Simulation summary

Q: What does r2SCAN+SOC give for C4 Cr1 Si1 Ti2 (#156)?
A: The D(E) averaged from about 0.2 eV below to about 0.2 eV above E_F is 0.100 states/eV per atom, the maximum local spin moment is 2.101 Bohr magnetons and the maximum absolute local orbital moment is 0.014 Bohr magnetons.

Q: What does PBEsol+SOC give for WFe2AuN (P4/mmm) (remark: not the ground state)?
A: The D(E) averaged from about 0.2 eV below to about 0.2 eV above E_F is 0.941 states/eV per atom, the maximum local spin moment is 2.329 Bohr magnetons and the maximum absolute local orbital moment is 0.103 Bohr magnetons.

Q: What does LDA give for In3BP4 (R-3m) (at 6 GPa)?
A: The D(E) averaged from about 0.2 eV below to about 0.2 eV above E_F is 0.412 states/eV per atom.

Q: What does r2SCAN give for Al4 Co1 Pt1 Rh2 (#166) (+2% (0001) biaxial strain)?
A: The D(E) averaged from about 0.2 eV below to about 0.2 eV above E_F is 0.221 states/eV per atom, the spin polarization near the Fermi level is 33.70 % and the maximum local spin moment is 1.382 Bohr magnetons.

Task: estimate the rev-vdW-DF2 result for S1 Se3 Te2 Zr3 (#156) (+2.4% (0001) biaxial strain).
Answer: D(E) averaged from about 0.2 eV below to about 0.2 eV above E_F 0.211 states/eV per atom, strain-induced change in total energy 10.12 meV per atom and average in-plane stress (tensile positive) 2.507 GPa

Q: What does SCAN give for Ag2 Al1 Au1 (#123)?
A: The D(E) averaged from about 0.2 eV below to about 0.2 eV above E_F is 0.304 states/eV per atom and the average electron speed at the Fermi level is 9.251 10⁵ m/s.

Task: estimate the AM05 result for Cu2 P2 U1 (#164).
Answer: D(E) averaged from about 0.2 eV below to about 0.2 eV above E_F 0.981 states/eV per atom, spin polarization near the Fermi level 98.24 % and maximum local spin moment 1.890 Bohr magnetons
When it is measured, the ordered moment is 2 μB (for U).

Q: What does HSE06 give for In2CuSn (Fm-3m) (at 4 GPa)?
A: The D(E) averaged from about 0.2 eV below to about 0.2 eV above E_F is 0.452 states/eV per atom.

Task: estimate the AM05 result for Mo (#229) ([001] axis strained uniaxially by +1.2%).
Answer: D(E) averaged from about 0.2 eV below to about 0.2 eV above E_F 0.616 states/eV per atom, average electron speed at the Fermi level 7.995 10⁵ m/s, strain-induced change in total energy 2.884 meV per atom and stress along the uniaxial loading direction (positive for tension) 5.063 GPa

Q: What does WC give for Zr3NbAl2C2 (P3m1)?
A: The D(E) averaged from about 0.2 eV below to about 0.2 eV above E_F is 0.384 states/eV per atom.

Task: estimate the optB88-vdW result for Ag1 Co4 Ni3 (#156).
Answer: D(E) averaged from about 0.2 eV below to about 0.2 eV above E_F 1.053 states/eV per atom, spin polarization near the Fermi level -67.75 % and maximum local spin moment 1.647 Bohr magnetons

Task: estimate the v2-sregTM result for Co1 N1 (#216) (+2% (110) biaxial strain).
Answer: D(E) averaged from about 0.2 eV below to about 0.2 eV above E_F 0.749 states/eV per atom and average electron speed at the Fermi level 4.714 10⁵ m/s

Task: estimate the PBEsol result for PuGe (Pnma) (+0.5% biaxial strain in the (100) plane).
Answer: D(E) averaged from about 0.2 eV below to about 0.2 eV above E_F 2.973 states/eV per atom, spin polarization near the Fermi level 87.32 %, maximum local spin moment 5.022 Bohr magnetons, strain-induced change in total energy 0.428 meV per atom and average in-plane stress (tensile positive) 0.417 GPa

Task: estimate the r2SCAN result for As1 Hf6 Sn2 (#189).
Answer: D(E) averaged from about 0.2 eV below to about 0.2 eV above E_F 0.368 states/eV per atom

Task: estimate the r2SCAN result for Fe1 Ga2 Ti2 (#127).
Answer: D(E) averaged from about 0.2 eV below to about 0.2 eV above E_F 0.581 states/eV per atom, spin polarization near the Fermi level 8.60 % and maximum local spin moment 2.682 Bohr magnetons

Q: What does LDA (VWN) give for C2 N3 Ta2 W3 (#38) (-4.5% (010) biaxial strain) (remark: doubtful: the k-mesh, or the interpolation on it, may be too coarse)?
A: The D(E) averaged from about 0.2 eV below to about 0.2 eV above E_F is 0.186 states/eV per atom.